Simulation summary

| Crystal | Symmetry | Case | Method | Remark | Result | expt. |
|---|---|---|---|---|---|---|
| Pt2Ni3IrAl6 | Amm2 | - | HSE | - | calculated band gap 0.0 eV | - |
| C₄H₉PO₄S | Pc, monoclinic | - | r2SCAN+rVV10 | doubtful | electron effective mass 2.94 m_e | - |
| InScLa₂O₆ | P2₁/c, monoclinic | at 6 GPa | HSE | - | calculated band gap 5.5 eV | - |
| Ta₂O₅ | C2/m, monoclinic | +2.4% uniaxial strain along [001] | evGW@r2SCAN | - | calculated band gap 6.0 eV | unstrained Ta2O5 (phase not stated): band gap = 4.0 eV |
| moganite (SiO₂) | - | -3% uniaxial strain along [100] | HSE | - | calculated smallest direct gap 8.046 eV | unstrained SiO2 (P42/mnm): optical gap = 8.75 eV (single crystal, 290 K, optical absorption threshold) |
| ordered InP₀.₅Sb₀.₅ | P4̄m2, tetragonal | at 1.5 GPa | HSEsol | - | mean Fermi velocity 11.28 10⁵ m/s | - |
| Sn₃AgNi₈ | P6̄m2, hexagonal | - | PET-OMat-S (machine-learned potential) | - | lowest optical phonon at the zone centre (negative if imaginary) -49.87 cm⁻¹ | - |
| antiperovskite Mn₄N | Pm3̄m, cubic | - | SevenNet-l3i5 (machine-learned potential) | - | formation energy -0.2 eV/atom | formation enthalpy = -128.53 kJ/mol (298 K) |